[DFT-PBEsol] NbCu in P63/mmc: average volume per atom = 15.9 Å³ per atom
[MACE-MPA-0 (machine-learned potential)] wurtzite InN: average volume per atom = 16.2 Å³ per atom; vs experiment: volume = 15.39 Å³/atom (diffraction)
[DFT (LDA)] EuScAl8 intermetallic in C2/m, No. 12, uniaxial strain ∥ [010]: -0.75%: average volume per atom = 18.9 Å³ per atom
[DFT-r2SCAN] KNaGa2Te4 in I422: average volume per atom = 30.9 Å³ per atom
[PET-OMat-S (machine-learned potential)] PbSrTi2O6 (lead strontium titanium oxide) in P4mm, No. 99, uniaxial strain ∥ [110]: -1.5%: average volume per atom = 12.8 Å³ per atom
[DFT-PBE] InGa3N4 in P3m1: average volume per atom = 12.8 Å³ per atom
[DFT-PBEsol] Y3Si6N11 in P4bm, No. 100, -1.5% biaxial strain parallel to (110): average volume per atom = 11.6 Å³ per atom
[GFN1-xTB (tight binding)] In2AlP2As in P3m1, No. 156, -1.5% biaxial strain parallel to (0001): average volume per atom = 24.1 Å³ per atom
[SevenNet-l3i5+D3(BJ) (machine-learned potential)] chalcopyrite AgAlTe2: average volume per atom = 30.1 Å³ per atom; vs experiment: volume = 29.31 Å³/atom (diffraction)
[MACE-MPA-0 (machine-learned potential)] Ba2Au3Sb3O8 in R32, No. 155: average volume per atom = 16.9 Å³ per atom
[DFT-PBE] HfWNbC3 in P3m1: average volume per atom = 11.3 Å³ per atom
[PET-MAD-S 1.6 (machine-learned potential)] A15 Mo3Ga in Pm-3n, No. 223, +2% biaxial strain parallel to (001): average volume per atom = 15.6 Å³ per atom; vs experiment: unstrained Mo3Ga (Pm-3n): volume = 15.05 Å³/atom (45 K, diffraction)
[MACE-MPA-0 (machine-learned potential)] InF3 (indium fluoride) in Pm-3m, No. 221: average volume per atom = 18.6 Å³ per atom; vs experiment: InF3 (R-3c): volume = 15.19 Å³/atom (diffraction)
[DFT-PBE] AgSbSeTe in P3m1, No. 156: average volume per atom = 26.9 Å³ per atom
[PBE+SOC] wurtzite AlN in P6_3mc, No. 186: average volume per atom = 10.6 Å³ per atom; vs experiment: volume = 10.43 Å³/atom (diffraction)
[PET-OMAD-S (machine-learned potential)] GaAlNAs in R3m, +1.5% biaxial strain in the (0001) plane: average volume per atom = 16.8 Å³ per atom
[DFT-PBE] Pb2SnTiO6 (lead tin titanium oxide) in P4/mmm, No. 123: average volume per atom = 13.4 Å³ per atom
[DFT-PBEsol] ordered Zr0.75Ti0.25S2 in I-42m, No. 121: average volume per atom = 19.9 Å³ per atom
[PET-OMAD-S (machine-learned potential)] NbW2MoSi8 (niobium tungsten molybdenum silicide) in P2/m, No. 10, +0.5% biaxial strain parallel to (010): average volume per atom = 13.7 Å³ per atom
[DFT-PBE] pyrite-type PtP2: average volume per atom = 15.9 Å³ per atom; vs experiment: volume = 15.40 Å³/atom (diffraction)
[PET-OMat-S (machine-learned potential)] GdYAl4 intermetallic in F-43m, No. 216: average volume per atom = 20.5 Å³ per atom
[SevenNet-0 (machine-learned potential)] ordered Si0.5Ge0.5 in P3m1, No. 156: average volume per atom = 22.0 Å³ per atom
[r2SCAN+D3(BJ)-ATM] Zr3N4 (zirconium nitride) in I-43d, No. 220: average volume per atom = 15.7 Å³ per atom
[PET-MAD-S 1.6 (machine-learned potential)] Au2CuSn3 intermetallic in P6_3/mmc, No. 194, -1.5% biaxial strain parallel to (0001): average volume per atom = 21.1 Å³ per atom